Calculated properties

Lu6YOs3 (P4/mmm) by r2SCAN -> highest Γ-point phonon frequency without LO–TO splitting 159 cm-1, min. optical phonon freq. 23 cm-1, frequency of Y vibrating in phase with its periodic images 77 cm-1
I1 N9 Rb4 (P4/mbm, #127) by r²SCAN+rVV10 -> highest Γ-point phonon frequency without LO–TO splitting 2111 cm-1, scattering efficiency S of the strongest band at Raman shifts from 120 to 400 cm⁻¹ 223.4 10⁻⁹ per cm and steradian, total Raman scattering efficiency in the 120–400 cm⁻¹ range (excluding LO modes) 594.5 10⁻⁹ per cm and steradian, area of the dominant Raman band in the 120–400 cm⁻¹ window normalised to the whole-spectrum area 30 %
Ba2 Hf1 O6 Ti1 (Amm2, #38) by r2SCAN -> highest Γ-point phonon frequency without LO–TO splitting 714 cm-1, phonon frequency ω of the strongest Raman-active mode with 120 < ω < 400 cm⁻¹ 350 cm-1, scattering efficiency S of the strongest band at Raman shifts from 120 to 400 cm⁻¹ 245.2 10⁻⁹ per cm and steradian, total Raman scattering efficiency in the 120–400 cm⁻¹ range (excluding LO modes) 608.2 10⁻⁹ per cm and steradian, area of the dominant Raman band in the 120–400 cm⁻¹ window normalised to the whole-spectrum area 18 %
H4 La1 Ni2 (P6/mmm, #191) by r2SCAN -> highest Γ-point phonon frequency without LO–TO splitting 1781 cm-1, min. optical phonon freq. -95 cm-1
lithium yttrium bromide (C2/m, #12) by r²SCAN+rVV10 -> highest Γ-point phonon frequency without LO–TO splitting 304 cm-1, phonon frequency ω of the strongest Raman-active mode with 120 < ω < 400 cm⁻¹ 175 cm-1, scattering efficiency S of the strongest band at Raman shifts from 120 to 400 cm⁻¹ 74.9 10⁻⁹ per cm and steradian, total Raman scattering efficiency in the 120–400 cm⁻¹ range (excluding LO modes) 99.0 10⁻⁹ per cm and steradian, area of the dominant Raman band in the 120–400 cm⁻¹ window normalised to the whole-spectrum area 30 %
boron thiophosphate (I222, #23) by r²SCAN+rVV10 -> highest Γ-point phonon frequency without LO–TO splitting 732 cm-1, phonon frequency ω of the strongest Raman-active mode with 120 < ω < 400 cm⁻¹ 151 cm-1, scattering efficiency S of the strongest band at Raman shifts from 120 to 400 cm⁻¹ 351.7 10⁻⁹ per cm and steradian, total Raman scattering efficiency in the 120–400 cm⁻¹ range (excluding LO modes) 917.0 10⁻⁹ per cm and steradian, area of the dominant Raman band in the 120–400 cm⁻¹ window normalised to the whole-spectrum area 15 %
fcc scandium(II) hydride by r2SCAN -> highest Γ-point phonon frequency without LO–TO splitting 1234 cm-1, min. optical phonon freq. 1001 cm-1, frequency of H vibrating in phase with its periodic images 1114 cm-1
K2 O8 Th1 V2 (R-3m, #166), window: 120 400 by PBEsol -> highest Γ-point phonon frequency without LO–TO splitting 962 cm-1
magnesium monosulfide (F-43m, #216) by r2SCAN -> highest Γ-point phonon frequency without LO–TO splitting 336 cm-1, phonon frequency ω of the strongest Raman-active mode with 120 < ω < 400 cm⁻¹ 336 cm-1, scattering efficiency S of the strongest band at Raman shifts from 120 to 400 cm⁻¹ 21.0 10⁻⁹ per cm and steradian, total Raman scattering efficiency in the 120–400 cm⁻¹ range (excluding LO modes) 21.0 10⁻⁹ per cm and steradian, area of the dominant Raman band in the 120–400 cm⁻¹ window normalised to the whole-spectrum area 100 % [experiment: MgS (Fm-3m): highest zone-centre phonon = 240 cm⁻¹ (infrared spectroscopy)]
mercuric bromoiodide (Cmc21, #36) by r²SCAN+rVV10 -> highest Γ-point phonon frequency without LO–TO splitting 220 cm-1, phonon frequency ω of the strongest Raman-active mode with 120 < ω < 400 cm⁻¹ 151 cm-1, scattering efficiency S of the strongest band at Raman shifts from 120 to 400 cm⁻¹ 3291.5 10⁻⁹ per cm and steradian, total Raman scattering efficiency in the 120–400 cm⁻¹ range (excluding LO modes) 3663.0 10⁻⁹ per cm and steradian, area of the dominant Raman band in the 120–400 cm⁻¹ window normalised to the whole-spectrum area 81 % [experiment: HgIBr (alloy, Cmc21): highest zone-centre phonon = 226 cm⁻¹ (Raman spectroscopy)]
Bi2 La1 Pd2 (P4/nmm, #129) by r2SCAN -> highest Γ-point phonon frequency without LO–TO splitting 175 cm-1, min. optical phonon freq. -39 cm-1
K2Ti2O5 (C2/m) by r2SCAN -> highest Γ-point phonon frequency without LO–TO splitting 907 cm-1, phonon frequency ω of the strongest Raman-active mode with 120 < ω < 400 cm⁻¹ 284 cm-1, scattering efficiency S of the strongest band at Raman shifts from 120 to 400 cm⁻¹ 147.5 10⁻⁹ per cm and steradian, total Raman scattering efficiency in the 120–400 cm⁻¹ range (excluding LO modes) 389.2 10⁻⁹ per cm and steradian, area of the dominant Raman band in the 120–400 cm⁻¹ window normalised to the whole-spectrum area 17 %
Li3 Rh2 (I4/mmm, #139) by r2SCAN -> highest Γ-point phonon frequency without LO–TO splitting 532 cm-1, min. optical phonon freq. 66 cm-1, RMS phonon frequency 286 cm-1
TlSnBr2F (Imm2) by r²SCAN+rVV10 -> highest Γ-point phonon frequency without LO–TO splitting 200 cm-1, phonon frequency ω of the strongest Raman-active mode with 120 < ω < 400 cm⁻¹ 161 cm-1, scattering efficiency S of the strongest band at Raman shifts from 120 to 400 cm⁻¹ 854.3 10⁻⁹ per cm and steradian, total Raman scattering efficiency in the 120–400 cm⁻¹ range (excluding LO modes) 1043.2 10⁻⁹ per cm and steradian, area of the dominant Raman band in the 120–400 cm⁻¹ window normalised to the whole-spectrum area 33 %
scandium oxide chloride (P4/nmm, #129) by r2SCAN -> highest Γ-point phonon frequency without LO–TO splitting 625 cm-1, phonon frequency ω of the strongest Raman-active mode with 120 < ω < 400 cm⁻¹ 204 cm-1, scattering efficiency S of the strongest band at Raman shifts from 120 to 400 cm⁻¹ 184.6 10⁻⁹ per cm and steradian, total Raman scattering efficiency in the 120–400 cm⁻¹ range (excluding LO modes) 320.7 10⁻⁹ per cm and steradian, area of the dominant Raman band in the 120–400 cm⁻¹ window normalised to the whole-spectrum area 47 %
barium carbodiimide (R3m, #160) by r2SCAN -> highest Γ-point phonon frequency without LO–TO splitting 2157 cm-1, scattering efficiency S of the strongest band at Raman shifts from 120 to 400 cm⁻¹ 649.6 10⁻⁹ per cm and steradian, total Raman scattering efficiency in the 120–400 cm⁻¹ range (excluding LO modes) 1260.1 10⁻⁹ per cm and steradian, area of the dominant Raman band in the 120–400 cm⁻¹ window normalised to the whole-spectrum area 47 % [experiment: BaCN2 (tetragonal, I4/mcm): highest zone-centre phonon = 1960 cm⁻¹ (powder, FT-IR)]
caesium tungstate (Pnma, #62) by r2SCAN -> highest Γ-point phonon frequency without LO–TO splitting 938 cm-1, phonon frequency ω of the strongest Raman-active mode with 700 < ω < 1400 cm⁻¹ 937 cm-1, scattering efficiency S of the strongest band at Raman shifts from 700 to 1400 cm⁻¹ 86.5 10⁻⁹ per cm and steradian, total Raman scattering efficiency in the 700–1400 cm⁻¹ range (excluding LO modes) 109.8 10⁻⁹ per cm and steradian, area of the dominant Raman band in the 700–1400 cm⁻¹ window normalised to the whole-spectrum area 40 %
Cs2 I6 Th1 (Fm-3m, #225) by r²SCAN+rVV10 -> highest Γ-point phonon frequency without LO–TO splitting 153 cm-1, phonon frequency ω of the strongest Raman-active mode with 120 < ω < 400 cm⁻¹ 142 cm-1, scattering efficiency S of the strongest band at Raman shifts from 120 to 400 cm⁻¹ 461.7 10⁻⁹ per cm and steradian, total Raman scattering efficiency in the 120–400 cm⁻¹ range (excluding LO modes) 461.7 10⁻⁹ per cm and steradian, area of the dominant Raman band in the 120–400 cm⁻¹ window normalised to the whole-spectrum area 30 %
O4 Th1 Ti1 (I41/a, #88) by r²SCAN+rVV10 -> highest Γ-point phonon frequency without LO–TO splitting 758 cm-1, phonon frequency ω of the strongest Raman-active mode with 120 < ω < 400 cm⁻¹ 319 cm-1, scattering efficiency S of the strongest band at Raman shifts from 120 to 400 cm⁻¹ 265.8 10⁻⁹ per cm and steradian, total Raman scattering efficiency in the 120–400 cm⁻¹ range (excluding LO modes) 834.8 10⁻⁹ per cm and steradian, area of the dominant Raman band in the 120–400 cm⁻¹ window normalised to the whole-spectrum area 21 %
full-Heusler ScAu2Al by r2SCAN -> highest Γ-point phonon frequency without LO–TO splitting 236 cm-1, min. optical phonon freq. 62 cm-1, RMS phonon frequency 145 cm-1
scheelite-type potassium tetraoxorhenate(VII) by r2SCAN -> highest Γ-point phonon frequency without LO–TO splitting 998 cm-1, phonon frequency ω of the strongest Raman-active mode with 700 < ω < 1400 cm⁻¹ 996 cm-1, scattering efficiency S of the strongest band at Raman shifts from 700 to 1400 cm⁻¹ 157.9 10⁻⁹ per cm and steradian, total Raman scattering efficiency in the 700–1400 cm⁻¹ range (excluding LO modes) 213.2 10⁻⁹ per cm and steradian, area of the dominant Raman band in the 700–1400 cm⁻¹ window normalised to the whole-spectrum area 33 %
beta-dialuminium titanium pentaoxide by r²SCAN+rVV10 -> highest Γ-point phonon frequency without LO–TO splitting 901 cm-1, scattering efficiency S of the strongest band at Raman shifts from 120 to 400 cm⁻¹ 70.3 10⁻⁹ per cm and steradian, total Raman scattering efficiency in the 120–400 cm⁻¹ range (excluding LO modes) 306.3 10⁻⁹ per cm and steradian, area of the dominant Raman band in the 120–400 cm⁻¹ window normalised to the whole-spectrum area 9 %
C3 Sn1 Th1 (P-3m1, #164) by r2SCAN -> highest Γ-point phonon frequency without LO–TO splitting 1546 cm-1, min. optical phonon freq. 64 cm-1, RMS phonon frequency 751 cm-1
Ba1 Bi1 I1 O2 (Cmcm, #63) by r2SCAN -> highest Γ-point phonon frequency without LO–TO splitting 528 cm-1, phonon frequency ω of the strongest Raman-active mode with 120 < ω < 400 cm⁻¹ 151 cm-1, scattering efficiency S of the strongest band at Raman shifts from 120 to 400 cm⁻¹ 188.0 10⁻⁹ per cm and steradian, total Raman scattering efficiency in the 120–400 cm⁻¹ range (excluding LO modes) 423.5 10⁻⁹ per cm and steradian, area of the dominant Raman band in the 120–400 cm⁻¹ window normalised to the whole-spectrum area 20 %